Relaxed structures from a DFT study of SiGe (F-43m) with Tl on 1.56% of the Si sites (3.7×10²⁰ cm⁻³); ordered alloy, periodic array of neutral dopants, at the undoped r2SCAN lattice

They can include metastable forms, forms that only their symmetry keeps from distorting, and reference structures, such as a clean host or a free molecule. Many lattices were held, and may come from another functional.

A doped cell (64 Ge, 63 Si and 1 Tl atoms), relaxed in r2SCAN on the undoped crystal's lattice:
128
Lattice="0 11.0936 11.0936 11.0936 0 11.0936 11.0936 11.0936 0" pbc="T T T"
Ge -0.001 0.001 0.001
Ge 2.773 2.772 0
Ge 5.547 5.547 0
Ge 8.321 8.32 0
Si 1.384 1.389 1.389
Si 4.16 4.16 1.386
Si 6.933 6.934 1.386
Si 9.704 9.709 1.389
Ge 2.773 0 2.772
Ge 5.547 2.773 2.773
Ge 2.773 5.547 2.773
Ge 8.321 5.547 2.773
Ge 5.547 8.32 2.773
Ge 11.093 8.32 2.772
Si 4.16 1.386 4.16
Si 1.387 4.16 4.16
Si 6.933 4.16 4.16
Si 4.16 6.934 4.16
Si 9.707 6.934 4.16
Si 6.933 9.707 4.16
Si 12.48 9.707 4.157
Si 9.731 12.457 4.172
Ge 5.547 0 5.547
Ge 2.773 2.773 5.547
Ge 8.321 2.773 5.547
Ge 5.547 5.547 5.547
Ge 11.094 5.547 5.547
Ge 2.773 8.32 5.548
Ge 8.32 8.32 5.547
Ge 13.851 8.336 5.545
Ge 11.11 11.078 5.545
Ge 8.421 13.766 5.648
Si 6.933 1.386 6.934
Si 4.16 4.16 6.934
Si 9.707 4.16 6.934
Si 1.384 6.931 6.931
Si 6.934 6.934 6.934
Si 12.481 6.934 6.934
Si 4.163 9.709 6.931
Si 9.707 9.707 6.934
Si 15.254 9.706 6.934
Si 12.48 12.48 6.934
Si 6.945 12.457 6.957
Si 9.731 15.242 6.957
Ge 8.321 0 8.32
Ge 5.547 2.773 8.32
Ge 11.093 2.772 8.32
Ge 2.773 5.548 8.32
Ge 8.32 5.547 8.32
Ge 13.851 5.545 8.336
Ge -0.001 8.319 8.319
Ge 5.546 8.32 8.32
Ge 11.093 8.319 8.319
Ge 16.643 8.336 8.336
Ge 2.774 11.095 8.319
Ge 8.318 11.078 8.336
Ge 13.868 11.094 8.319
Ge 11.11 13.869 8.336
Si 9.704 1.389 9.709
Si 6.933 4.16 9.707
Si 12.48 4.157 9.707
Si 4.163 6.931 9.709
Si 9.707 6.934 9.707
Si 15.254 6.934 9.706
Si 1.387 9.707 9.707
Si 6.931 9.707 9.707
Si 12.48 9.707 9.707
Si 18.03 9.707 9.707
Si 4.163 12.483 9.704
Si 9.707 12.48 9.706
Si 15.254 12.48 9.707
Si 6.933 15.254 9.707
Si 12.48 15.256 9.707
Si 9.704 18.024 9.704
Ge 11.11 5.545 11.078
Ge 2.774 8.319 11.095
Ge 8.318 8.336 11.078
Ge 13.868 8.319 11.094
Ge 5.546 11.094 11.094
Ge 11.093 11.094 11.094
Ge 16.643 11.078 11.078
Ge 8.32 13.867 11.093
Ge 13.851 13.869 11.078
Ge 19.41 13.871 11.099
Ge 11.093 16.642 11.094
Ge 16.644 16.637 11.099
Si 9.731 4.172 12.457
Si 12.48 6.934 12.48
Si 6.945 6.957 12.457
Si 4.163 9.704 12.483
Si 9.707 9.706 12.48
Si 15.254 9.707 12.48
Si 6.934 12.48 12.48
Si 12.481 12.48 12.48
Si 18.016 12.457 12.457
Si 15.23 15.242 12.457
Si 9.707 15.253 12.48
Si 12.483 18.024 12.483
Ge 8.421 5.648 13.766
Ge 16.539 13.766 13.766
Ge 11.11 8.336 13.869
Ge 8.32 11.093 13.867
Ge 13.851 11.078 13.869
Ge 19.41 11.099 13.871
Ge 11.094 13.867 13.867
Ge 22.182 13.871 13.871
Ge 13.872 16.637 13.871
Ge 16.644 19.409 13.871
Si 9.731 6.957 15.242
Si 15.23 12.457 15.242
Si 6.933 9.707 15.254
Si 12.48 9.707 15.256
Si 9.707 12.48 15.253
Si 12.48 15.254 15.254
Tl 18.027 15.254 15.254
Si 15.23 18.051 15.265
Ge 11.093 11.094 16.642
Ge 16.644 11.099 16.637
Ge 13.872 13.871 16.637
Ge 22.182 16.637 16.637
Ge 19.41 19.409 16.637
Ge 16.539 16.741 16.741
Si 9.704 9.704 18.024
Si 12.483 12.483 18.024
Si 15.23 15.265 18.051
Si 18.016 18.051 18.051
Ge 16.644 13.871 19.409
Ge 19.41 16.637 19.409
